Simulation summary

## Ga4N2PAs [P3m1]
DFT-PBEsol results
cell volume per atom: 16.1 A^3/atom

## Ba2FeIrO6 [P-3m1]
PBE+U results
cell volume per atom: 13.8 A^3/atom

## BaNiPdP4 [I-4m2], -1% uniaxial strain along [100]
SevenNet-l3i5 (machine-learned potential) results
cell volume per atom: 18.7 A^3/atom

## BeCu2GeS4 [I-4]
DFT-PBEsol results
cell volume per atom: 16.8 A^3/atom

## PtGe2SSe2 [P3m1]
PET-MAD-S 1.6 (machine-learned potential) results
cell volume per atom: 19.7 A^3/atom

## NiGaPb2O6 [R3]
DFT (r2SCAN) results
cell volume per atom: 12.0 A^3/atom

## stannite CZTS, +2.25% uniaxial strain along [110]
hybrid DFT (HSE06) results
cell volume per atom: 20.3 A^3/atom
experiment: unstrained Cu2ZnSnS4 (I-4): volume 20.02 Å³/atom (293 K, diffraction)

## Ca2CdAuZn4 [Pm]
DFT (r2SCAN) results
cell volume per atom: 20.1 A^3/atom

## Mg2BeS2Te [Cmc21]
PET-OMat-S (machine-learned potential) results
cell volume per atom: 22.9 A^3/atom

## trigonal BaSi2 [P-3m1]
SG4 results
cell volume per atom: 24.1 A^3/atom
experiment: volume 25.20 Å³/atom (diffraction)

## HgWO4 (mercury tungstate) [I41/a]
MACE-MPA-0 (machine-learned potential) results
cell volume per atom: 13.8 A^3/atom
experiment: HgWO4 (C2/c): volume 13.47 Å³/atom (295 K, diffraction)

## CsTaN2O8 [C2/m]
DFT (r2SCAN) results
cell volume per atom: 14.1 A^3/atom